Simulation summary

[HSE06@PBE] orthorhombic tridymite (O₂Si) [#20], (110) slab, 4.4 Å thin film: electron affinity = 2.3 eV [lab value: O2Si (amorphous): electron affinity = 0.9 eV (298 K)]
[DFT (LDA)] O₅Ta₂ (010) surface [#59], 13.0 Å thin film (remark: doubtful: the cell's symmetry or starting geometry may have kept it from a lower structure): electron affinity = 5.0 eV [lab value: O5Ta2 (phase not stated): electron affinity = 3.2 eV]
[DFT-HSE06] β-N₄Si₃ (0001) surface, 4.4 Å thin film: electron affinity = 4.1 eV [lab value: N4Si3 (amorphous): electron affinity = 2.1 eV]
[DFT-PBE] CuIInP (112̄0) surface [#160], 6.2 Å thin film: electron affinity = 4.2 eV
[HSE06@PBE] ilmenite-type MgO₃Si (112̄0) surface, 9.4 Å thin film: electron affinity = 2.5 eV
[DFT-PBEsol] HfO₄Sn (010) surface [#65], 6.9 Å thin film: electron affinity = 5.0 eV
[DFT-PBEsol] InBr [Cmcm], (010) surface, 6.0 Å film: electron affinity = 2.7 eV
[DFT-PBEsol] PbSSeZn (112̄0) surface [#156], 3.9 Å thin film (remark: doubtful: the cells may differ in a second way, such as a distortion that only some of them made, so their differences needn't come from the stated change): electron affinity = 2.5 eV
[PBE+D3(BJ)] MoSeTe [#160], sheet, 3-layer stack (remark: doubtful): electron affinity = 5.1 eV
[HSE06@PBE] chalcopyrite Ga2PAs [I-42d], (110) surface, 5.9 Å film: electron affinity = 4.7 eV
[PBEsol+D3] AlGa₂In₃S₃Se₃ [#8], sheet, 3-layer stack (remark: doubtful): electron affinity = 4.2 eV
[DFT-PBE] CaCl₂ (111) surface [#225], 7.6 Å thin film: electron affinity = 2.3 eV
[PBE+D3(BJ)] ZrSnS4 [P2/m], sheet, 2 layers: electron affinity = 6.3 eV
[revPBE] Pt₃S₅Se, sheet (remark: doubtful): electron affinity = 4.4 eV
[RPBE] As₂BeGe (112̄0) surface [#160], 7.7 Å thin film: electron affinity = 4.6 eV
[DFT-PBEsol] Al₂GaSb₃ (010) surface [#8], 19.6 Å thin film: electron affinity = 4.2 eV
[DFT-PBEsol] WS2, N substituting for S in a sheet, 1 in 24: electron affinity = 5.4 eV
[HSE06@PBE] ordered Sn₀.₅Ge₀.₅Se [#11], sheet, 2-layer stack: electron affinity = 3.8 eV
[DFT-HSE06] β-CuGaO₂ (100) surface, 13.3 Å thin film: electron affinity = 4.6 eV
[PBE+rVV10L] Ge₂N₂O (110) surface [#44], 11.8 Å thin film: electron affinity = 5.2 eV
[DFT (LDA)] yellow ITl, sheet, 4-layer stack: electron affinity = 3.4 eV [lab value: ITl (Cmcm): electron affinity = 3 eV (p-type)]
[DFT-r2SCAN] B2 CsH (110) surface, 13.6 Å thin film: electron affinity = 0.4 eV
[PBE+D3] AsGaInP (010) surface [#8], 10.3 Å thin film: electron affinity = 4.1 eV
[LAK] AlSb (110) surface, 17.6 Å thin film: electron affinity = 3.9 eV [lab value: electron affinity = 3.65 eV (single crystal, (110) face, photoelectric threshold minus gap)]
[DFT-PBE] monoclinic Ga₂O₃ (100) surface, 6.1 Å thin film: electron affinity = 5.0 eV [lab value: electron affinity = 4 eV (single crystal, (100) face, photoemission spectroscopy)]
[HSE06@PBE] ordered WS₁.₅Se₀.₅ [#8], sheet, layer count 1 (remark: doubtful): electron affinity = 3.2 eV
[DFT-PBE] MgZnTe2 [P3m1], (11-20) surface, 8.9 Å film: electron affinity = 3.4 eV
[DFT-PBEsol] Hg2ZnSeTe2 [Imm2], (100) surface, 6.6 Å film: electron affinity = 4.2 eV
[DFT (LDA)] O₄SiTi (010) surface [#65], 6.2 Å thin film: electron affinity = 6.6 eV
[revPBE] As₂Ga₃P (100) surface [#44], 8.0 Å thin film: electron affinity = 3.7 eV
[r²SCAN+rVV10] Mo₃SSe₄Te [#8], sheet, 2-layer stack (remark: doubtful): electron affinity = 4.5 eV
[r²SCAN+D3(BJ)] Li₂Na₂SeTe (112̄0) surface [#160], 7.1 Å thin film: electron affinity = 2.0 eV